compound, symmetry, system, functional, remark, calculated band gap [eV], experiment
Cr₅MoSi₂, No. 115, -, PBEsol, -, 0.00, -
Pb₃TeO₄I₂, No. 38, -, LDA, -, 1.62, -
LuScZnIn, No. 139, -, HSE06, -, 0.00, -
Ba₃Fe₂PbO₉, No. 164, -, mBEEF, not the ground state, 0.00, -
rhombohedral BaTiO₃, No. 160, at 5 gigapascals, LDA, -, 1.97, BaTiO3 (P4mm) at ambient pressure: band gap 3.1 eV (bulk)
BaTa₂O₆, No. 162, under biaxial strain of +1.6% in the (0001) plane, HSE06, -, 5.64, unstrained BaTa2O6 (orthorhombic): band gap 4.1 eV
Bi4S4I3Cl, P3m1, -, HSE06+D3(BJ), -, 2.32, -
CuGaSeTe, No. 24, under biaxial strain of +1.6% in the (100) plane, HSE06, -, 1.11, "CuGaSeTe (I-42d): band gap 1.5 eV (film, optical transmittance and reflectance)"
NiAs-type PtSn, No. 194, under biaxial strain of +0.8% in the (11-20) plane, HSE06, -, 0.00, "unstrained PtSn (B8_1, P63/mmc): band gap 0 eV (a metal, no gap)"
MgYAlPb2, P3m1, -, HISS, -, 0.00, -
Pd₃Se₂, No. 155, at 7.5 gigapascals, r2SCAN, -, 0.00, -
Sc₃AlN₄, No. 139, -, vdW-DF-cx, -, 0.32, -
TiAs₂O₆F₂, No. 164, -, PBEsol, -, 2.54, -
PbCd₃Se₂S₂, No. 5, "[001], [010] shear strain component = +3%", r2SCAN, -, 1.78, -
IrB, No. 63, -, r2SCAN, -, 0.00, -
Al₅C₃N, No. 186, "under biaxial strain of +2% in the (0001) plane, other dimensions fixed", Hartree-Fock, -, 7.90, "unstrained Al5C3N (alloy, P63/mmc): band gap 2.2 eV"
Sr3GeO4, Amm2, -, PBEsol, -, 2.00, -
KNaHgTe₂, No. 119, -, WC, -, 0.23, -
Mg₂Ge₂P₃Sb, No. 5, -, HISS+SOC, -, 1.86, -
Ta₈Al, No. 139, under biaxial strain of +1% in the (001) plane, WC, -, 0.00, -
Zn₄CdS₅, No. 119, -, PBEsol0, -, 3.52, "Zn4CdS5 (alloy, F-43m): band gap 3.25 eV (film, 190 nm, optical absorption)"
PdCl₄, No. 109, -, PBEsol, -, 0.00, -
RaAlInTe4, I222, "+2.4% uniaxial strain along [100], other dimensions held", HSEsol, -, 1.99, -
K₂PBr₅, No. 107, in the unit cell of K₂PCl₅, HSE06, -, 2.88, -
Si5C3, R3m, -, HSE06, -, 0.00, -
KNaAsH, No. 156, -, HSE06, -, 1.45, -
Ba₂MgAs₂, No. 36, -, DD-r2SCANH, -, 1.78, -
Ti₄PSb₃, No. 65, -, LDA+U, -, 0.00, -
Y2ZrP3, I4/mmm, "+1% biaxial strain in the (001) plane, other dimensions held", PBEsol, -, 0.00, -
W2AlRh, Pmm2, -, HSE06, -, 0.00, -
scheelite-type CaWO₄, -, "[110], [001] shear strain component = +2.25%", PBEsol, -, 4.09, -
Cs₂Bi₂O₅, No. 1, -0.75% uniaxial strain parallel to [100], GW (G0W0@PBEsol), -, 2.71, -